First-principles data

ZnSiN2 [P3m1], +2% biaxial strain in the (0001) plane by PBE+D3(BJ) → cell volume per atom 10.9 Å³/atom
MgO [Fm-3m], -1.6% uniaxial strain along [001] by LAK → hole effective mass (harmonic mean over directions) 0.916 m_e, ΔE vs. the undeformed cell 1.165 meV atom⁻¹, applied uniaxial stress (σ > 0 for tension) -4.950 GPa
2H-Si, -1.5% equibiaxial strain in (10-10) by PBEsol → incompressibility 102 GPa; vs measured: unstrained Si (Fd-3m): bulk modulus 99 GPa (experimental reference value)
L12 LaPd3 by PBEsol (remark: without LO-TO splitting) → highest optical phonon frequency at Γ 160 cm⁻¹
trigonal BGaP2 [No. 156], +2% equibiaxial strain in (0001) by PBEsol → cell volume per atom 16.1 Å³/atom
cubic CuSc [No. 221], constrained to the ScAu lattice by PBEsol → incompressibility 54 GPa
zinc-blende GaP [F-43m], +0.8% biaxial strain in the (001) plane by PBEsol → incompressibility 82 GPa; vs measured: unstrained GaP (cubic, F-43m): bulk modulus 89 GPa
orthorhombic N4Ti3Zr [No. 65] by GFN1-xTB (tight binding) → cell volume per atom 9.3 Å³/atom
hexagonal Mo2PSi [No. 187] by r2SCAN → elastic modulus C13 173.4 GPa, elastic modulus C33 443.2 GPa, elastic modulus C44 184.1 GPa, direction-averaged Drude plasma frequency 4.439 eV, ħω_p,ab 4.486 eV, ħω_p,c 4.343 eV
B2 AuY [No. 221] by r2SCAN → electron-phonon resistivity at 300 K 26.0 μΩ-cm
β-N4Si3, initial structure: P63/m by PET-OMat-S (machine-learned potential) → cell volume per atom 10.6 Å³/atom; vs measured: volume 10.39 Å³/atom (200 K, diffraction)
CdZn3S4 [Cm] by PET-OMAD-S (machine-learned potential) → polycrystalline shear modulus in the Voigt-Reuss-Hill approximation 28.08 GPa, Hill-averaged Young's modulus 74.43 GPa, Hill-averaged Poisson ratio 0.325, polycrystalline longitudinal sound velocity 4.954 km/s, polycrystalline transverse sound velocity 2.522 km/s, Debye temperature from elastic wave velocities 307.3 K
trigonal TaW2 [No. 164] by PBE → near-Fermi-level density of states (DOS, window half-width ≈ 0.2 eV) 0.450 states/eV per atom, average electron speed at the Fermi level 7.205 10⁵ m/s
2H-AlN, +1% equibiaxial strain in (0001) by PET-OMat-S+D3(BJ) (machine-learned potential) → cell volume per atom 10.6 Å³/atom; vs measured: unstrained AlN (P63mc): volume 10.43 Å³/atom (diffraction)
cubic S4TaTl3 [No. 217] by r2SCAN → unit cell dimension a 7.743 Å, density 6.597 g/cm³, average nearest-neighbor distance ⟨d_NN⟩ 2.610 Å; vs measured: a = 7.67 Å (diffraction)
Na4Mg3ZnAs4 [I-42m] by PBEsol → electron effective mass 0.09 m_e